Simulation summary

DFT-r2SCAN run on monoclinic Sn₃Si₂Ge₂C₃ in #8 finished: cell volume per atom = 17.1 Å^3/atom
PET-OMat-S (machine-learned potential) run on Sn5Ge4C3 in Cm finished: cell volume per atom = 21.4 Å^3/atom
TM run on phi-AgIn2 in I4/mcm finished: cell volume per atom = 21.6 Å^3/atom; vs experiment: volume 22.17 Å³/atom (diffraction)
DFT-PBEsol run on YIrP2 in I-4m2 finished: cell volume per atom = 17.7 Å^3/atom
rVV10 run on monoclinic Sb₃AsS₂Se₄ in #8 finished: cell volume per atom = 26.3 Å^3/atom
DFT-r2SCAN run on tetragonal EuCuSF in #129 finished: cell volume per atom = 16.3 Å^3/atom; vs experiment: volume 16.85 Å³/atom (diffraction)
r2SCAN+D3(BJ)-ATM run on hexagonal CaSiTeO₆ in #188 finished: cell volume per atom = 11.8 Å^3/atom
DFT-r2SCAN run on monoclinic Cd₂MgSTe₂ in #8 finished: cell volume per atom = 31.0 Å^3/atom
revTPSS run on cubic Ba₃GeO in #221 finished: cell volume per atom = 30.7 Å^3/atom
DFT-r2SCAN run on PtRuCuAl3 in Pmm2 finished: cell volume per atom = 16.1 Å^3/atom
DFT-HSE06 run on tetragonal Fe₅Ni in #123 (remark: not the ground state) finished: cell volume per atom = 12.4 Å^3/atom
DFT-r2SCAN run on ZnHgSeTe in P3m1, -3% biaxial strain in the (001) plane finished: cell volume per atom = 27.8 Å^3/atom